Calculated properties

cubic NiHg (space group Pm-3m), -2.25% biaxial strain in the (001) plane
functional: rev-vdW-DF2
volume: 15.3 Å³ per atom
experimental value: unstrained NiHg (P4/mmm): volume = 13.99 Å³/atom (diffraction)

CrB-type YSi, +0.8% uniaxial strain along [100]
functional: DFT (LDA)
density of states within about 0.2 eV of the Fermi level: 0.525 states/eV per atom
mean Fermi velocity: 4.337 10⁵ m/s
energy relative to the unstrained cell: 0.596 meV/atom
uniaxial stress, positive in tension: 1.175 GPa

monoclinic BiSn$_{3}$Cd$_{3}$As$_{2}$Sb$_{3}$ (space group Cm)
functional: PET-OMAD-S (machine-learned potential)
bulk modulus: 40 GPa

trigonal SnLiRbCl$_{6}$ (space group P312), at 3 GPa
functional: DFT (r2SCAN)
lowest optical phonon at the zone centre (negative if imaginary): 34.23 cm⁻¹
mean electronic relative permittivity: 2.803
long-wavelength refractive index (mean over directions): 1.674
birefringence (extraordinary less ordinary index): -0.057

monoclinic ordered AgIn$_{0.5}$Ga$_{0.5}$SeTe (space group C2), +3% biaxial strain in the (001) plane, other dimensions held
functional: DFT (r2SCAN)
calculated smallest direct gap: 0.515 eV

CuCN2 (space group Cmcm)
functional: DFT (r2SCAN)
remark: doubtful: a missing or small moment may come from starting with too little spin, or none
density of states within about 0.4 eV of the Fermi level: 0.494 states/eV per atom

bcc K, -1% biaxial strain in the (001) plane
functional: DFT (LDA)
resistivity times mean free path, ρλ (in the basal plane): 19.05 10⁻¹⁶ Ω m²
resistivity times mean free path, ρλ (along c): 19.07 10⁻¹⁶ Ω m²
energy relative to the unstrained cell: 0.351 meV/atom
mean in-plane stress, positive in tension: -0.104 GPa

SrPd2SiP (space group I4mm)
functional: HSE12
lowest optical phonon at the zone centre (negative if imaginary): 94.40 cm⁻¹

trigonal LaMg$_{2}$As$_{2}$ (space group P-3m1)
functional: DFT (PBEsol)
volume: 23.6 Å³ per atom

tetragonal GaZnTiZr (space group I-4m2)
functional: hybrid DFT (HSE06)
volume: 17.0 Å³ per atom

trigonal Zr$_{2}$O (space group P-3m1)
functional: r²SCAN+SOC
calculated band gap: 0.00 eV

monoclinic Ca$_{2}$P$_{2}$O$_{7}$ (space group C2/m)
functional: DD-RSH-CAM
calculated smallest direct gap: 9.934 eV

Ra4Sr2Se3S3 (space group C2)
functional: DFT (PBEsol)
bulk modulus: 42 GPa

tetragonal Pt$_{2}$Si, +2.4% biaxial strain in the (100) plane
functional: DFT (PBEsol)
volume: 15.6 Å³ per atom
experimental value: unstrained Pt2Si (I4/mmm): volume = 15.49 Å³/atom (diffraction)

monoclinic ordered BeGeP$_{1.5}$Sb$_{0.5}$ (space group C2)
functional: hybrid DFT (HSE06)
calculated smallest direct gap: 1.411 eV
hole mass (harmonic mean over directions): 0.217 m_e

orthorhombic InTi$_{2}$Hf$_{3}$ (space group Cmmm), at 1.5 GPa
functional: PET-MAD-S 1.6 (machine-learned potential)
remark: without LO-TO splitting
highest zone-center phonon frequency: 216 cm⁻¹

ZrTi2Se6 (space group R-3)
functional: rVV10
remark: without LO-TO splitting
highest zone-center phonon frequency: 262 cm⁻¹

monoclinic SrBaAsSbO$_{6}$ (space group Cm)
functional: DFT (r2SCAN)
remark: without LO-TO splitting
highest zone-center phonon frequency: 692 cm⁻¹

trigonal Ga$_{2}$Au$_{2}$ScCa (space group P-3m1)
functional: vdW-DF3-opt1
density of states within about 0.2 eV of the Fermi level: 0.411 states/eV per atom

monoclinic Pb$_{2}$MgI$_{6}$ (space group C2/m), -3% uniaxial strain along [010]
functional: r²SCAN+D3(BJ)
lowest optical phonon at the zone centre (negative if imaginary): 15.58 cm⁻¹

zinc-blende MgTe, +2% uniaxial strain along [001], other dimensions held
functional: PBEsol+D3(BJ)-ATM
energy relative to the unstrained cell: 1.918 meV/atom
uniaxial stress, positive in tension: 0.946 GPa

hexagonal AuSrAs (space group P-6m2)
functional: optB88-vdW
formation energy: -1.01 eV per atom

Ga4P2AsSb (space group I-4)
functional: DFT (LDA)
calculated smallest direct gap: 0.708 eV

rhombohedral LaSrPSe (space group R3m), +0.8% biaxial strain in the (0001) plane
functional: revM06
calculated band gap: 2.97 eV